Computed values

CSiSn [P$\bar{3}$m1], -1.5% uniaxial strain along [1-100] | DFT-r2SCAN | mean transverse strain ε$_{trans}$ 0.262 %
Pb7STe6 [R-3m] | MACE-MPA-0 (machine-learned potential) (remark: without LO-TO splitting) | maximum zone-center phonon frequency (no LO-TO splitting) 202 cm⁻¹
Al$_2$AsGa$_2$N$_3$ [P3m1] | DFT-PBEsol | ΔE$_f$ -0.5 eV atom⁻¹
AuInNiSn [P3m1], +1.5% biaxial strain in the (11-20) plane, other dimensions held | r2SCAN+rVV10 | electronic density of states near the Fermi level (within about 0.2 eV) 0.504 states/eV per atom | average Fermi velocity 7.651 10⁵ m/s | mean in-plane stress (negative in compression) 3.464 GPa
SbSeI (antimony selenoiodide) [P3m1] | rev-vdW-DF2 (remark: without LO-TO splitting) | maximum zone-center phonon frequency (no LO-TO splitting) 193 cm⁻¹; vs observed: SbSeI (Pnma): highest zone-centre phonon = 207 cm⁻¹ (film, Raman)
AuPd$_3$ [I4/mmm], at 8 GPa | MS1 | atomic volume 15 A^3/atom
NbAu2Ag [P4/mmm] | DFT-PBEsol | atomic volume 17 A^3/atom
InN$_4$ScZr$_2$ [Cmmm] | optB88-vdW | atomic volume 12 A^3/atom
AgAl$_2$LiSe$_4$ [I$\bar{4}$2m] | DFT-r2SCAN (remark: doubtful) | hole conductivity effective mass (directional harmonic mean) 0.942 m0
TiPdGe [P-62m] | r2SCAN+SOC | ΔE$_f$ -0.7 eV atom⁻¹
As$_2$CsK$_2$Rb$_3$ [P3m1], at 3 GPa | HISS | calculated lowest direct bandgap 1.246 eV
AlC$_2$Nb$_4$Zn [P$\bar{6}$m2] | HSEsol | calculated band gap 0.0 eV
NbPd$_2$Ta [P4/mmm] | DFT-r2SCAN | atomic volume 16 A^3/atom
SrAgPdGe2 [I-4m2] | DFT-r2SCAN | electronic density of states near the Fermi level (within about 0.2 eV) 0.439 states/eV per atom | Drude plasma energy ħω_p averaged over directions 5.367 eV | intraband plasma frequency ω$_p$ (E ∥ ab) 4.795 eV | ħω_p,c 6.356 eV | mean ρ$_0$ × λ over crystal directions 13.27 10⁻¹⁶ Ω m² | ρλ perpendicular to the c-axis 15.37 10⁻¹⁶ Ω m²
CuAlBr$_4$ (copper(I) tetrabromoaluminate) [I$\bar{4}$] | DFT-PBEsol | Voigt–Reuss–Hill shear modulus 7.02 GPa | E$_{Hill}$ 16.72 GPa | elastic constant C$_{11}$ 14.69 GPa | elastic constant C$_{12}$ 1.50 GPa | elastic constant C$_{13}$ 8.97 GPa
AsB$_4$N$_2$P [R3m], +0.8% uniaxial strain along [11-20] | SevenNet-l3i5 (machine-learned potential) | atomic volume 9 A^3/atom